Calculated properties

Formula, Space group, System, Method, Remark, Result, measured
orthorhombic Ta3NbN4, #25, -, GGA-PBEsol, -, DOS near E_F (about ±0.4 eV) 0.172 states/eV per atom; E − E(Imm2 ordering) 0.273 meV atom⁻¹, -
HfTaTi2O8, Pmmm, +0.5% biaxial strain in the (001) plane, GGA-PBEsol, -, DOS near E_F (about ±0.4 eV) 0.441 states/eV per atom; spin polarisation of the electronic states near the Fermi level 27.14 %; highest spin moment of any atom 0.363 μB; E_strained − E_unstrained 0.876 meV atom⁻¹; mean in-plane stress σ_∥ (positive = tensile) 2.808 GPa, -
orthorhombic NbRu2IrO8, #44, at a pressure of 2.5 GPa, r2SCAN+D3(BJ)-ATM, -, DOS near E_F (about ±0.4 eV) 0.454 states/eV per atom, -
trigonal NbMo7N8, #156, -1% [0001] uniaxial strain, GGA-PBEsol, -, DOS near E_F (about ±0.4 eV) 0.427 states/eV per atom; E_strained − E_unstrained 1.996 meV atom⁻¹; applied uniaxial stress (σ > 0 for tension) -6.489 GPa, -
trigonal Hf2Zr3TiN6, #156, "(0001)-plane biaxial strain: -3.6%, cell clamped out of plane", GGA-PBEsol, -, DOS near E_F (about ±0.4 eV) 0.308 states/eV per atom; E_strained − E_unstrained 63.47 meV atom⁻¹; mean in-plane stress σ_∥ (positive = tensile) -27.05 GPa, -
monoclinic TaWSe4, #12, +1% [001] uniaxial strain, PBE+D3(BJ), doubtful, DOS near E_F (about ±0.4 eV) 0.455 states/eV per atom, -
orthorhombic InAuS, #28, -, optB88-vdW, -, DOS near E_F (about ±0.4 eV) 0.145 states/eV per atom, -
WMo2VTe8, Pm, +1.2% biaxial strain in the (001) plane, LDA, -, DOS near E_F (about ±0.4 eV) 0.380 states/eV per atom, -
monoclinic Si5GeP8, #6, +3% (010) biaxial strain, r²SCAN, -, DOS near E_F (about ±0.4 eV) 0.144 states/eV per atom, -
Si2CGe, Pm, "-2.25% biaxial strain in the (001) plane, other dimensions held", GGA-PBE, -, DOS near E_F (about ±0.4 eV) 0.126 states/eV per atom; E_strained − E_unstrained 14.77 meV atom⁻¹; mean in-plane stress σ_∥ (positive = tensile) -7.118 GPa, -
orthorhombic CeNiSn, #62, Pna2_1 starting structure, LAK, -, DOS near E_F (about ±0.4 eV) 1.597 states/eV per atom, -
orthorhombic VW2NbS8, #25, -, PBE+D3(BJ), doubtful, DOS near E_F (about ±0.4 eV) 0.438 states/eV per atom; spin polarisation of the electronic states near the Fermi level -4.02 %; highest spin moment of any atom 0.214 μB, -
tetragonal W3ZrGeSi7, #107, in the W3MoGeSi7 lattice, LDA, -, DOS near E_F (about ±0.4 eV) 0.261 states/eV per atom, -
monoclinic ZrTi5N6, #12, -1.2% [010] uniaxial strain, GGA-PBEsol, -, DOS near E_F (about ±0.4 eV) 0.392 states/eV per atom; E_strained − E_unstrained 1.902 meV atom⁻¹; applied uniaxial stress (σ > 0 for tension) -5.371 GPa, -
LiLaBi2O7, I-4m2, +5.4% shear strain between [100] and [001], LDA, doubtful, DOS near E_F (about ±0.4 eV) 0.117 states/eV per atom, -
monoclinic TiNb5C3N3, #8, -0.8% (010) biaxial strain, GGA-PBE, -, DOS near E_F (about ±0.4 eV) 0.390 states/eV per atom; E_strained − E_unstrained 2.608 meV atom⁻¹; mean in-plane stress σ_∥ (positive = tensile) -4.761 GPa, -
Ga4PAsSb2, P1, Cm order with 46% unlike pairs, LDA, -, DOS near E_F (about ±0.4 eV) 0.050 states/eV per atom, -
monoclinic In8N7As, #8, -, GGA-PBE, -, DOS near E_F (about ±0.4 eV) 0.058 states/eV per atom, -
monoclinic TiV3Co4Si4, #6, -1.6% [100] uniaxial strain, LDA, -, DOS near E_F (about ±0.4 eV) 0.785 states/eV per atom, -
tetragonal NaNb4O5F, #123, -, AM05, -, DOS near E_F (about ±0.4 eV) 0.238 states/eV per atom, -
trigonal Sc5VN6, #164, -, GGA-PBE, -, DOS near E_F (about ±0.4 eV) 0.211 states/eV per atom, -
monoclinic HfZrTa2Se8, #10, -, r2SCAN+D3(BJ), -, DOS near E_F (about ±0.4 eV) 0.381 states/eV per atom, -
Ge3Si8C, Cm, "-4.5% uniaxial strain along [100], other dimensions held", r²SCAN, -, DOS near E_F (about ±0.4 eV) 0.066 states/eV per atom; applied uniaxial stress (σ > 0 for tension) -5.356 GPa, -
hexagonal Mo3ZrS8, #187, -, r2SCAN+rVV10, -, DOS near E_F (about ±0.4 eV) 0.135 states/eV per atom, -
monoclinic Zr2TiMoS8, #10, -, LDA, -, DOS near E_F (about ±0.4 eV) 0.403 states/eV per atom, -
monoclinic AlBSb2, #12, -, rev-vdW-DF2, -, DOS near E_F (about ±0.4 eV) 0.183 states/eV per atom, -
Mn2HgSn, Pmmm, -, GGA-PBEsol, -, DOS near E_F (about ±0.4 eV) 0.683 states/eV per atom; highest spin moment of any atom 3.434 μB, -
L10 CoPt, P4/mmm, spins ferromagnetic, GGA-PBE, -, DOS near E_F (about ±0.4 eV) 1.194 states/eV per atom; spin polarisation of the electronic states near the Fermi level -60.51 %; highest spin moment of any atom 1.905 μB, "CoPt (P4/mmm): ordered moment = 1.7 μB (for Co, on a powder)"
rhombohedral PdCo, #166, -, r²SCAN, not the ground state, DOS near E_F (about ±0.4 eV) 1.240 states/eV per atom; highest spin moment of any atom 2.140 μB, "PdCo (phase not stated): ordered moment = 2 μB (for Co, neutron diffraction)"
hexagonal SnFe3Ge2, #187, moments aligned ferromagnetically, LDA, -, DOS near E_F (about ±0.4 eV) 0.835 states/eV per atom; spin polarisation of the electronic states near the Fermi level -34.62 %; highest spin moment of any atom 1.706 μB, -
orthorhombic K4P3, #63, in the K4As3 lattice, PBE+D3(BJ), -, DOS near E_F (about ±0.4 eV) 0.268 states/eV per atom, -
monoclinic Co3Pd2Si10, #12, -, GGA-PBE, -, DOS near E_F (about ±0.4 eV) 0.229 states/eV per atom, -